DFT results

cadmium mercury selenide CdHg2Se3 (C222) by LDA => E_form -0.30 eV atom⁻¹
Sn2GeSi (Pmm2) by PBE => E_form 0.12 eV atom⁻¹
Cu2MgHfO4 (P-3m1) by vdW-DF (remark: doubtful: it includes the strain energy of another functional's geometry) => E_form -2.00 eV atom⁻¹
cesium vanadium lead iodide Cs2VPbI6 (Fm-3m) by PBE (remark: doubtful: it includes the strain energy of another functional's geometry) => E_form -1.03 eV atom⁻¹
In2GaAlAs4 (I-4) by PBE+D3 (remark: doubtful: it includes the strain energy of another functional's geometry) => E_form -0.35 eV atom⁻¹
B2AsSb (P-4m2) by PBE => E_form 0.23 eV atom⁻¹
PZT 50/50 (Imm2) by PBEsol => E_form -2.47 eV atom⁻¹
intermetallic Mg7V (Fm-3m) by PBE (remark: not the ground state) => E_form 0.17 eV atom⁻¹
FeCoSi4 (R-3m) by PET-OMat-S (machine-learned potential) => E_form -0.35 eV atom⁻¹
eta-Cu2In (P63/mmc) by SevenNet-l3i5 (machine-learned potential) => E_form 0.08 eV atom⁻¹ [measured: formation enthalpy -24 kJ/mol (η)]
tantalum niobium antimonide TaNb5Sb6 (Cm) by PET-MAD-S 1.6 (machine-learned potential) => E_form -0.16 eV atom⁻¹
intermetallic Y2Zn17 (R-3m) by PET-OMat-S (machine-learned potential) => E_form -0.24 eV atom⁻¹ [measured: formation enthalpy -533 kJ/mol, or -0.291 eV/atom (298 K, Zn vapour pressure)]
mercury bismuth bromide Hg2BiBr (P3m1) by PBE => E_form -0.11 eV atom⁻¹
Nb2CN (P3m1) by WC (remark: doubtful: it includes the strain energy of another functional's geometry) => E_form -0.96 eV atom⁻¹
AuCrSiO4 (Pnma) by PBE+U => E_form -1.95 eV atom⁻¹
magnesium calcium chloride Mg2CaCl6 (C2/m) by PET-OMAD-S+D3(BJ) (machine-learned potential) => E_form -2.17 eV atom⁻¹